PBE predicts that ZrSiS (P4/nmm) has a C33 of 184 GPa, a C44 of 84.4 GPa and a C66 of 125 GPa. PBE gives orthorhombic perovskite neodymium gallium oxide an a-axis lattice constant of 5.619 Å, a cell length b of 7.802 Å and a c-axis length of 5.470 Å. When it is measured, a = 5.498 Å (295 K, X-ray Bond method, on the paper's own axes). vdW-DF2 predicts that rock-salt lanthanum monoselenide has an enthalpy of formation of -2.0 eV per atom. Experimentally, LaSe (Fm-3m) has a formation enthalpy of -398.5 kJ/mol (298 K). HSE06 gives MnWO4 (P2/c) (on the r2SCAN+U structure) a calculated band gap Eg of 3.4 eV. r²SCAN0 gives tetragonal As₂Na₂OTi₂ (I4/mmm) a θD of 425 K. PBE predicts that orthorhombic GdPt (Pnma) has a spin moment at the Gd site of 6.95 μB. vdW-DF-cx predicts that monoclinic sodium nickel dioxide has a spin moment at the Ni site of 0.69 μB. As measured, NaNiO2 (C2/m) has an ordered moment of 1 μB (monoclinic Jahn-Teller distorted layered structure, powder, for Ni, neutron diffraction). PBEsol predicts that beta-Bi₂Mo₂O₉ has an electronic contribution to the dielectric constant of 5.52. revPBE gives hexagonal AlN₃Ti₄ (P6₃/mmc) a mean atomic volume of 12 Å³ per atom. When AlN3Ti4 (P63/mmc) is measured, the volume is 11.33 Å³/atom (diffraction). PBE0 gives CTGS (calcium tantalum gallium silicate) an a-axis lattice constant of 8.129 Å and a c-axis length of 4.980 Å. In experiments on it, a = 8.11, c = 4.983 Å (single crystal, single-crystal X-ray diffraction). PBE predicts that calcite-type VBO3 (R-3c) has a spin moment at the V site of 1.59 μB. revTPSS gives CuH (P63mc) a C33 of 169 GPa, a C44 of 32.7 GPa and a C66 of 30.5 GPa.